Simulation summary

Formula; Symmetry; Functional; Result; lab value
NbHSe2; P63/mmc; optB86b-vdW; net spin moment 0.00 μ_B/atom; -
ErAu4; I4/m; PBEsol, harmonic; PBEsol average force constant of gold 93 N/m; -
RbAuTe; Pmma; r²SCAN; volume 39.4 Å³/atom; volume = 36.20 Å³/atom (diffraction)
PbCl2-type zirconium diantimonide; -; r2SCAN+rVV10, from the optical spectrum; free-carrier plasma frequency ω_p 1.92 eV; -